compound	symmetry	system	method	remark	result	experiment
InScO₃	R32	-	GGA-PBEsol	without LO-TO splitting	highest phonon wavenumber at q = 0 (without LO–TO splitting) 611 cm^-1	-
MgZnO₂	R3̄m	-	PBE+D3(BJ)	doubtful: it includes the strain energy of another functional's geometry	relative energy E_rel (reference: Cm structure) -15.93 meV/atom	-
NaLiFe₂As₂	P4mm	-	MACE-MPA-0 (machine-learned potential)	-	modulus of rigidity (Hill average) 34.14 GPa; Hill Young's modulus E_H 87.78 GPa; C11 105.3 GPa; C12 45.01 GPa; C13 49.60 GPa; C33 116.8 GPa	-
TaNbP2	Pmm2	-	GGA-PBE	doubtful	average DOS within approximately ±0.2 eV of the Fermi level 0.109 states/eV per atom	-
HZO (HfZrO₄)	Pc	(100)-plane biaxial strain: -1%	HSE06@PBE	-	calculated bandgap energy 5.83 eV	-
TaMoSe₂Te₂	P3m1	-	LDA	-	atomic volume 22.8 Å³ per atom	-
SrCaTa₂O₆	I4̄2m	(110)-plane biaxial strain: -1.5%	GGA-PBEsol	-	relative change in the (110) interplanar spacing 0.691 %	-
CdZnGa₄O₈	F4̄3m	-	SCAN	-	electron effective mass m* 0.24 m_e	-
Ga4AlAs5	Imm2	-2.25% uniaxial strain along [100]	PBE+D3	-	calculated bandgap energy 0.56 eV	Al0.2Ga0.8As (alloy, F-43m): band gap = 1.7 eV (film, host layers of quantum well solar cell)
BaSi2	I4/mmm	-	LDA	doubtful: it includes the strain energy of another functional's geometry	relative energy E_rel (reference: Pnma structure) 203.4 meV/atom	-
rock-salt potassium iodide	-	at p = 4 GPa	GGA-PBE	-	calculated bandgap energy 4.43 eV	KI (rocksalt, Fm-3m) at ambient pressure: band gap = 6.2 eV
cubic strontium titanate	Pm3̄m	-	GGA-PBEsol	-	ε_∞ (isotropic average) 6.378	electronic permittivity = 5.1 (cubic perovskite, single crystal, ellipsometry)
Sn₂CGe	P4̄m2	-	PET-OMat-S (machine-learned potential)	-	modulus of rigidity (Hill average) 31.76 GPa; Hill Young's modulus E_H 82.06 GPa; C11 104.0 GPa; C12 47.48 GPa; C13 49.53 GPa; C33 91.49 GPa	-
Li2ScAsS4	C2/m	-	GW (G0W0@PBE)	-	calculated lowest direct bandgap 2.903 eV	-
CoNi₂	P3̄m1	+6.75% shear deformation between [11̄00] and [0001]	GGA-PBEsol	-	average DOS within approximately ±0.2 eV of the Fermi level 1.194 states/eV per atom; Fermi velocity averaged over the Fermi surface 3.053 10⁵ m/s; electron spin polarization in an energy window around E_F -73.69 %; largest on-site spin moment 1.664 Bohr magnetons; strain energy per atom 13.19 meV/atom; shear stress 5.765 GPa	-
Y2MoN2O2	P-6m2	at 2.5 GPa	PW91	-	calculated bandgap energy 0.00 eV	-